Measurements on Gd2Sn2O7 (Fd-3m) find a highest zone-centre phonon of 741 cm⁻¹ (Raman). When Gd2Sn2O7 (space group Fd-3m) is calculated with r2SCAN (remark: without LO-TO splitting), the highest Γ-point phonon frequency is 733 cm^-1.
We ran r2SCAN on Li2SrCaCu2Si2S8 (space group P1) (remark: without LO-TO splitting) and found that its highest Γ-point phonon frequency is 555 cm^-1.
When barium strontium nickel oxide (Ba$_6$SrNi$_2$O$_9$) (space group I4mm, no. 107) is calculated with r2SCAN+U (remark: without LO-TO splitting), the highest Γ-point phonon frequency is 570 cm^-1.
We ran r2SCAN+rVV10 on InSi$_2$P (space group P2$_1$, no. 4) (remark: without LO-TO splitting) and found that its highest Γ-point phonon frequency is 488 cm^-1.
When Mg$_2$Sn(CN$_2$)N$_2$ (space group P$\bar{3}$m1, no. 164) is calculated with r2SCAN (remark: without LO-TO splitting), the highest Γ-point phonon frequency is 2229 cm^-1.
We ran PBEsol on lead lanthanum titanium oxide (PbLa$_4$Ti$_4$O$_{15}$) (space group P$\bar{3}$c1, no. 165) (remark: without LO-TO splitting) and found that its highest Γ-point phonon frequency is 761 cm^-1.
We ran r2SCAN on RbLuF4 (space group Cmcm) (remark: without LO-TO splitting) and found that its highest Γ-point phonon frequency is 537 cm^-1.
We ran r2SCANh on mercury zinc sulfide (Hg$_5$Zn$_7$S$_{12}$) (space group P2$_1$, no. 4) (remark: without LO-TO splitting) and found that its highest Γ-point phonon frequency is 335 cm^-1.
When zinc tantalum oxide (ZnTa$_2$O$_6$) (space group R3, no. 146) is calculated with HSEsol (remark: without LO-TO splitting), the highest Γ-point phonon frequency is 967 cm^-1.
When terbium copper antimonide (Tb$_3$Cu$_3$Sb$_4$) (space group I$\bar{4}$3d, no. 220) is calculated with r2SCAN (remark: without LO-TO splitting), the highest Γ-point phonon frequency is 205 cm^-1.
We ran r2SCAN on gadolinium tungsten oxide (Gd$_2$W$_3$O$_{12}$) (space group Pbcn, no. 60) (remark: without LO-TO splitting) and found that its highest Γ-point phonon frequency is 1013 cm^-1.
When rubidium hafnium oxide (Rb$_2$HfO$_3$) (space group Pnma, no. 62) is calculated with r2SCAN0 (remark: without LO-TO splitting), the highest Γ-point phonon frequency is 820 cm^-1.
When strontium copper oxide (SrCu$_2$O$_3$) (space group Cmmm, no. 65) is calculated with r2SCAN+U+rVV10 (remark: without LO-TO splitting), the highest Γ-point phonon frequency is 605 cm^-1.
We ran r2SCAN on Mg4HfW2O12 (space group R-3) (remark: without LO-TO splitting) and found that its highest Γ-point phonon frequency is 854 cm^-1.
We ran r2SCAN on sodium tungsten oxide (Na$_2$W$_2$O$_7$) (space group Cmce, no. 64) (remark: without LO-TO splitting) and found that its highest Γ-point phonon frequency is 985 cm^-1.
We ran r2SCANh on potassium cadmium titanium selenide (K$_2$CdTiSe$_4$) (space group I$\bar{4}$2m, no. 121) (remark: without LO-TO splitting) and found that its highest Γ-point phonon frequency is 324 cm^-1.